{"formula": "Al3InN6Sc2", "sg": "P1", "case": "on the lattice of Ga2Al3InN6", "xc": "HSE06", "calculated lowest direct bandgap [eV]": 4.173, "median of the energy distribution of optical transitions [eV]": 7.742}
{"formula": "C3H6N8", "sg": "P-1", "case": "at 1 GPa", "xc": "PET-OMat-S+D3(BJ) (machine-learned potential)", "volume [Å3/atom]": 8.2, "experimental value": "C3H6N8 (P-1) at ambient pressure: volume = 8.57 Å³/atom (150 K, diffraction)"}
{"formula": "C10H9BrClNO2", "sg": "P2_1", "case": "at 4 GPa", "xc": "LDA", "calculated band gap [eV]": 3.57}
{"formula": "MgScAlHfO6", "sg": "R3", "xc": "r2SCAN", "C13 [GPa]": 112.0, "C33 [GPa]": 288.2, "C44 [GPa]": 91.67, "Poisson's ratio from the Hill-averaged bulk and shear moduli": 0.284, "polycrystalline longitudinal sound velocity [km/s]": 7.492, "polycrystalline shear wave velocity [km/s]": 4.113}
{"formula": "Au2BaMg2", "sg": "I4/mmm", "xc": "r2SCAN", "average DOS within approximately ±0.2 eV of the Fermi level [states/eV per atom]": 0.440}
{"formula": "HgSe2Te", "sg": "C2/m", "xc": "HSE06+D3(BJ)", "calculated band gap [eV]": 0.79}
{"formula": "AsAuC2Ta4", "sg": "P-6m2", "case": "-0.8% biaxial strain in the (0001) plane", "xc": "PET-MAD-S 1.6 (machine-learned potential)", "E_strained − E_unstrained [meV per atom]": 1.223, "half-trace of the in-plane stress tensor (compression negative) [GPa]": -1.672}
{"formula": "C10H10F6ClN2P", "sg": "C2/m", "case": "+3% shear strain between [100] and [010]", "xc": "HSE06+D3", "effective mass of electrons [m_e]": 3.43}
{"formula": "boron monosulfide", "sg": "Fmm2", "case": "on the lattice of BSe", "xc": "r²SCAN+rVV10", "effective mass of electrons [m_e]": 0.42}
{"formula": "C5SiSn2", "sg": "Pmm2", "xc": "OFR2", "volume [Å3/atom]": 12.8}
{"formula": "FeAsP", "sg": "P2/m", "xc": "B1WC", "calculated band gap [eV]": 1.32}
{"formula": "W4IrPtNi2Al8", "sg": "Fmm2", "xc": "r2SCAN", "E_f [eV atom⁻¹]": -0.36}
{"formula": "NpOSe", "sg": "P4/nmm", "case": "+2.4% uniaxial strain along [100]", "xc": "PBEsol+SOC", "remark": "doubtful", "average DOS within approximately ±0.2 eV of the Fermi level [states/eV per atom]": 1.513}
{"formula": "Ge3SSe4Te", "sg": "P3m1", "xc": "r²SCAN+D3(BJ)", "E_f [eV atom⁻¹]": -0.13}
{"formula": "As4Ba3Bi", "sg": "Immm", "case": "+1.5% uniaxial strain along [001]", "xc": "BEEF-vdW", "remark": "doubtful", "average DOS within approximately ±0.2 eV of the Fermi level [states/eV per atom]": 0.348}
{"formula": "GaMg4Sn5", "sg": "P4/mmm", "xc": "MS-PBEl", "E_f [eV atom⁻¹]": -0.13}